DFT results

Within PBE+D3(BJ), a two-dimensional (2D) nanosheet of orthorhombic As (layer count 2) is found to have a cleavage energy Ecl of 0.7 J m⁻².
MgGe₂O₅ (space group Cmcm, #63) was studied in DFT-PBE, where its electron effective mass m* equals 0.29 m_e.
the BiNbTe₄ (1 0 0) surface (space group Pmn2₁, #31) (slab thickness = 5.7 Å) was studied in DFT-PBE, where its ionization energy equals 4.7 eV.
the wurtzite AlN (10-10) surface (slab thickness = 10.8 Å) was studied in DFT-PBE, where its surface energy per unit area equals 2.1 J m⁻².
Within DFT-PBEsol, V_{Si} (q = 0) (next to 3 Mo, 5 Si, 1 Ta and 1 W) in TaWMoSi₆ (space group Fmm2, #42) (calculated in a cell of 27 atoms) (remark: doubtful: the average over energy may be far from the value at the Fermi level itself, and can even change the other way) is found to have a mean density of states in a window of roughly ±0.4 eV centred on EF of 0.354 states/eV per atom.
Within MACE-MPA-0 (machine-learned potential), pyrite-type TiO2 (space group Pa-3) is found to have an atomic volume of 10 Å3/atom. Experiment gives TiO2 (P42/mnm) a volume of 10.38 Å³/atom (diffraction).
A neutral N vacancy in Al6C3N2 (space group R-3m) (33-atom cell, from the pure elements) was studied in PBEsol+D3(BJ) (remark: doubtful: it includes the strain energy of another functional's geometry), where its formation energy E_f equals 4.5 eV.
V_{Ge} (q = 0) in a sheet of ordered Sn₀.₅Ge₀.₅Se₂ (supercell size: 36 atoms, reference: pure elements) was studied in DFT-PBE, where its formation energy E_f equals 1.4 eV.